Simulation summary

Cs₂PbSnI₆ (space group P4/m), -3.6% biaxial strain in the (001) plane | PBE | computed E_g (direct) 0.451 eV [experiment: CsPb0.5Sn0.5I3 (alloy, Pnma): band gap = 1.34 eV (film, optical absorption)]
2H-gallium antimonide | vdW-DF-cx | computed band gap 0.00 eV [experiment: GaSb (P63mc): band gap = 0.84 eV (nanostructure, monochromated valence EELS onset)]
Sn₃SiO₈ (space group Cmmm), +2% biaxial strain in the (100) plane | PBE0@PBE | computed band gap 3.21 eV
Ca₄ZnO₅ (space group I4/mmm) | r²SCAN | cell volume per atom 13.1 Å³ per atom
BiRu₂AsO₆ (space group R3), at 12 GPa | PBEsol | unit-cell parameter a 5.552 angstrom | unit-cell parameter c 11.98 angstrom | calculated density 9.068 g/cm3 | mean nearest-neighbour (NN) spacing 2.031 angstrom | minimum first-shell coordination distance d_min of Bi 2.283 angstrom | maximum distance from Bi to its first-shell neighbors 2.434 angstrom
HfSnS2Se2 (space group P2/m) | LDA | total density of states (TDOS) at E_F 0.186 states/eV per atom
CdI2-type hafnium diselenide, +3% biaxial strain in the (0001) plane, other dimensions held | PBE+rVV10L (remark: without LO-TO splitting) | top zone-centre optical mode 199 1/cm
Bi2Te3-type indium(III) telluride, -1.2% biaxial strain in the (0001) plane | PBE+D2 | D(E) averaged from about 0.2 eV below to about 0.2 eV above E_F 0.283 states/eV per atom
lithium metaborate (LiBO₂) (space group P2₁/c), -1.5% biaxial strain in the (001) plane, other dimensions held | r²SCAN | mean nearest-neighbour (NN) spacing 1.481 angstrom | minimum first-shell coordination distance d_min of Li 1.892 angstrom | maximum distance from Li to its first-shell neighbors 1.952 angstrom
GeSn₃S₇Te (space group R3m) | PBE | ΔE_f -0.25 eV/atom
YLuAl2O6 (space group P-3m1), +1.2% uniaxial strain along [0001] | r²SCAN | electron band mass 0.40 m₀
SiSn (space group Cm) | PBE | D(E) averaged from about 0.2 eV below to about 0.2 eV above E_F 0.060 states/eV per atom